According to HLE16, Sc2CoVO6 [R3] has a max. atomic spin moment m$_{s}$ of 2.542 μB.
At the PET-OMat-S (machine-learned potential) level, CaCdAl$_{4}$Ge$_{2}$ [#166] (remark: without LO-TO splitting) shows a maximum zone-center phonon frequency (no LO-TO splitting) of 265 1/cm.
According to PBEsol, In$_{4}$GaSb$_{4}$As [#119] has a lowest zone-center optical phonon frequency (negative if imaginary) of 31.92 1/cm.
According to r2SCAN-L, Ta$_{2}$RuPt [#65] (uniaxial [001] strain of -0.8%) has an electronic DOS in a window of about ±0.2 eV centered on the Fermi energy of 0.540 states/eV per atom.
At the r2SCAN level, Ta3VC4 [Pm-3m] shows an electronic DOS in a window of about ±0.2 eV centered on the Fermi energy of 0.436 states/eV per atom.
At the PBEsol level, Au$_{9}$ZnGa$_{2}$ [#123] shows a volume per atom of 16.7 Å³ per atom.
At the evGW@r2SCAN level, stannite Cu$_{2}$HgSiTe$_{4}$ shows a calculated bandgap energy of 0.55 eV.
According to SevenNet-0 (machine-learned potential), NiAg$_{2}$CuIn$_{2}$ [#156] has a formation energy of 0.03 eV/atom.
At the BEEF-vdW level, BaAu$_{4}$Sb$_{2}$ [#166] (in the unit cell of SrAu$_{4}$Sb$_{2}$) shows an electronic DOS in a window of about ±0.2 eV centered on the Fermi energy of 0.240 states/eV per atom.
At the rev-vdW-DF2 level, AsS [#15] (at p = 3 GPa) shows a volume per atom of 21.5 Å³ per atom. In the lab, AsS (C2/c) at ambient pressure shows a volume of 25.36 Å³/atom (diffraction).
At the SevenNet-0 (machine-learned potential) level, triclinic NbVPt14 [No. 2] (remark: without LO-TO splitting) shows a maximum zone-center phonon frequency (no LO-TO splitting) of 160 1/cm.
According to r2SCAN, EuCd [#62] has a K$_{0}$ of 28 GPa.
According to r2SCAN, GeSnC [#43] (remark: doubtful: the cells may differ in a second way, such as a distortion that only some of them made, so their differences needn't come from the stated change) has an electronic DOS in a window of about ±0.4 eV centered on the Fermi energy of 0.309 states/eV per atom.
According to PBEsol, CuInSb [#107] (in the unit cell of AgInSb) has a calculated bandgap energy of 0.00 eV.
According to MACE-MPA-0 (machine-learned potential), SrCa$_{2}$Pt$_{9}$ [#166] has a K$_{0}$ of 138 GPa.
According to OFR2, LaPd$_{6}$As [#123] has a formation energy of -0.45 eV/atom.
At the MS0 level, MgScTi$_{4}$Co$_{6}$ [#139] (at p = 5 GPa) shows an electronic DOS in a window of about ±0.4 eV centered on the Fermi energy of 0.382 states/eV per atom, a spin polarisation near the Fermi level of 57.77 % and a max. atomic spin moment m$_{s}$ of 1.146 μB.
At the PET-OMat-S (machine-learned potential) level, Ti2Mn3Al [Cmmm] shows a K$_{0}$ of 133 GPa.
According to SevenNet-0 (machine-learned potential), SrCaZr$_{2}$O$_{6}$ [#31] has a formation energy of -3.27 eV/atom.
According to LAK, Mg$_{3}$Y$_{4}$Ga [#123] has a calculated bandgap energy of 0.00 eV.
According to r2SCAN+rVV10, molybdite (MoO$_{3}$) (+1.6% (100) biaxial strain) has a lattice parameter a of 13.40 angstrom, a unit cell dimension b of 3.746 angstrom, a c of 3.965 angstrom, a calculated density of 4.805 g cm⁻³, a mean NN distance of 1.764 angstrom and a distance from oxygen to the closest atom in its first coordination shell of 1.675 angstrom. Measurements on MoO3 (Pnma) find a = 13.86, b = 3.697, c = 3.962 Å (diffraction, on the paper's own axes). Measurements on unstrained MoO3 (Pnma) find a density of 4.69 g/cm³ (298 K).
According to HSE06@PBE, BaAlGeH [P3m1] (+1% uniaxial strain along [0001]) has a calculated direct band gap of 1.639 eV.
According to r2SCAN, Y4OTe5 [C2/m] (remark: doubtful: it relaxed to a cell whose proportions differ from the given one's by over 8%) has a calculated direct band gap of 0.504 eV.
At the PBEsol level, CaTiN$_{2}$ [#141] shows an electronic DOS in a window of about ±0.2 eV centered on the Fermi energy of 0.050 states/eV per atom.
According to OFR2, FeCo$_{2}$Ga$_{4}$ [#139] has an electronic DOS in a window of about ±0.2 eV centered on the Fermi energy of 0.549 states/eV per atom and a max. atomic spin moment m$_{s}$ of 0.000 μB.
At the HSE06 level, PtCuO$_{2}$ [#10] shows a calculated direct band gap of 1.407 eV.
At the PBEsol level, Cr$_{2}$SbTe$_{6}$ [#162] shows an electronic DOS in a window of about ±0.2 eV centered on the Fermi energy of 0.524 states/eV per atom, a spin polarisation near the Fermi level of -11.12 %, a max. atomic spin moment m$_{s}$ of 2.631 μB, a magnetocrystalline anisotropy energy E$_{MCA}$ (positive favors an easy axis) of -0.076 meV per atom, a MCA energy density (+ easy axis, − easy plane) of -0.456 MJ/m³ and an orbital moment of the most magnetic element of 0.019 μB.
At the TASK level, C26H12S8 [P-1] (at 2 GPa) shows a calculated bandgap energy of 1.50 eV.
At the EV93 level, Fe$_{2}$Pd$_{5}$ [#15] shows a magnetic moment per atom of 1.13 μ_B/atom.
At the mBJ level, kesterite CZGS [No. 82] shows a calculated direct band gap of 1.281 eV. Measurements on it find a band gap of 2.25 eV (single crystal, spectroscopic ellipsometry at room temperature).
According to PBEsol, WFeRu6 [P4/mmm] (remark: not the ground state) has a lattice parameter a of 5.333 angstrom, a c of 3.763 angstrom, a calculated density of 13.13 g cm⁻³, a mean NN distance of 2.615 angstrom, a distance from ruthenium to the closest atom in its first coordination shell of 2.577 angstrom and a longest center-to-vertex distance in the Ru coordination polyhedron of 2.756 angstrom.
At the r2SCAN+rVV10 level, TiPtCo$_{2}$ [#11] shows a volume per atom of 13.0 Å³ per atom.